Computed values

GW (G0W0@PBE) gives orthorhombic FeSe2 (remark: doubtful) a calculated Eg^dir of 0.848 eV.
GGA-PBE gives the Co-Mn compound CoMn (Cmmm) (at p = 6 GPa) a density of states N(E) averaged over approximately EF ± 0.2 eV of 1.514 states/eV per atom, an average vF of 2.695 10⁵ m/s, a spin polarization P close to the Fermi level of 5.50 % and a maximum spin magnetic moment on a single atom of 1.766 μ_B.
rigid-ion Morse (force field) predicts that ordered Mg0.5Zn0.5O (R-3m) (-4.5% (0001) biaxial strain) has an energy relative to the unstrained structure of 48.89 meV/atom and an average in-plane normal stress (+ tensile, − compressive) of -20.23 GPa.
GGA-PBEsol predicts that a two-dimensional crystal of Sb2SeTe2 (uniaxial Δa/a0 = +1.5% at fixed transverse dimensions, with a the shortest lattice vector) (remark: doubtful) has a mh* (harmonic average over directions) of 0.647 m₀.
MS2 predicts that MgPtAs2 (magnesium platinum arsenide) (R3m) has a density of states N(E) averaged over approximately EF ± 0.2 eV of 0.554 states/eV per atom and an average vF of 4.549 10⁵ m/s.
PET-OMAD-S (machine-learned potential) predicts that Hg2O (mercury oxide) (Pn-3m) has a V/N of 22 Å³/atom.
PBE+D3(BJ) gives CuBeCl4 (copper beryllium chloride) (P-4m2) a V/N of 21 Å³/atom.
GGA-PBE predicts that the W-Nb-Co compound WNbCo6 (P-6m2) has a density of states N(E) averaged over approximately EF ± 0.2 eV of 0.854 states/eV per atom, a spin polarization P close to the Fermi level of 10.67 % and a maximum spin magnetic moment on a single atom of 0.392 μ_B.
MACE-MPA-0 (machine-learned potential) predicts that MoCd6 (Fm-3m) has a Voigt–Reuss–Hill shear modulus of 34.39 GPa, a modulus of elasticity (Hill average) of 89.74 GPa, a stiffness matrix element C11 of 108.6 GPa, a stiffness matrix element C12 of 60.62 GPa and a stiffness matrix element C44 of 43.80 GPa.
LDA predicts that Sc2YInO6 (scandium yttrium indium oxide) (Cm) has a V/N of 13 Å³/atom.
GGA-PBEsol gives La2Sn2O7 (Fd-3m) a calculated Eg^dir of 2.826 eV. Experiment gives it a band gap of 4.3 eV (pyrochlore).
GGA-PBE gives 51R-SiC (R3m) a V/N of 10 Å³/atom. Experimentally, it has a volume of 10.34 Å³/atom (51-layer polytype, diffraction).